We ran r2SCAN on GeSi3O8 [C2/m] and found that its V/N is 8.2 Å³ per atom.

When orthorhombic Ta<sub>2</sub>O<sub>5</sub> [Pmmn, No. 59] (in the V<sub>2</sub>O<sub>5</sub> lattice) is calculated with PBEsol, the calculated smallest valence-to-conduction band gap at the same k-point is 2.563 eV. In the lab, unstrained Ta2O5 (Amm2) shows a band gap of 4.0 eV (powder, diffuse reflectance).

When NaBiS2 [P4/mmm] is calculated with PBE (remark: without LO-TO splitting), the highest Γ-point phonon frequency is 252 1/cm.

When rhombohedral CuCo<sub>3</sub> [R-3m, No. 166] is calculated with SevenNet-0 (machine-learned potential), the formation energy from the elements is 0.07 eV atom⁻¹.

When rhombohedral GaInAsBi [R3m, No. 160] is calculated with PBE, the density ρ is 6.177 g cm⁻³, the average nearest-neighbor distance ⟨d<sub>NN</sub>⟩ is 2.617 Å, the length of lattice vector a is 4.467 Å, the lattice parameter c is 21.86 Å and the average nearest-neighbor distance at the 4-coordinate Bi site is 2.808 Å.

When monoclinic AgHgAsS<sub>3</sub> [Cc, No. 9] is calculated with HSE06@PBE, the calculated energy band gap is 2.03 eV. As measured, it has an optical gap of 1.9 eV (at an unstated temperature).

When cubic BaBrI [F-43m, No. 216] (pressurized to 4 GPa) is calculated with PBEsol, the calculated energy band gap is 3.87 eV. Measurements on BaBrI (Pnma) at ambient pressure find a band gap of 5.58 eV (measured exciton peak).

When orthorhombic Fe<sub>2</sub>RuPd<sub>2</sub>Ni<sub>3</sub> [Pmm2, No. 25] ((010) in-plane biaxial strain of +0.75%) is calculated with PBE, the longest Ni bond length in the first coordination shell is 2.663 Å and the strain perpendicular to the (010) plane is -0.800 %.

We ran r2SCAN on post-perovskite CaIrO<sub>3</sub> and found that its density of states N(E) averaged over approximately E<sub>F</sub> ± 0.2 eV is 0.628 states/eV per atom.

When tetragonal HfW<sub>2</sub>MoN<sub>2</sub> [P4mm, No. 99] is calculated with SevenNet-0 (machine-learned potential), the lowest optical phonon frequency at Γ (imaginary shown as negative) is 78.69 1/cm.

We ran PET-OMat-S (machine-learned potential) on monoclinic CoCrTe<sub>4</sub> [P2<sub>1</sub>/c, No. 14] and found that its VRH shear modulus G is 55.67 GPa, its isotropic Young's modulus in the Voigt–Reuss–Hill (VRH) scheme is 135.6 GPa, its ν (Hill average) is 0.217, its longitudinal sound velocity v<sub>l</sub> (polycrystalline) is 4.465 km s⁻¹, its polycrystalline shear wave velocity is 2.683 km s⁻¹ and its Debye temperature derived from elastic moduli is 314.2 K.

We ran PET-MAD-S 1.6 (machine-learned potential) on orthorhombic Ti<sub>3</sub>WIrCu<sub>5</sub> [Amm2, No. 38] (pressurized to 2 GPa) and found that its V/N is 13.5 Å³ per atom.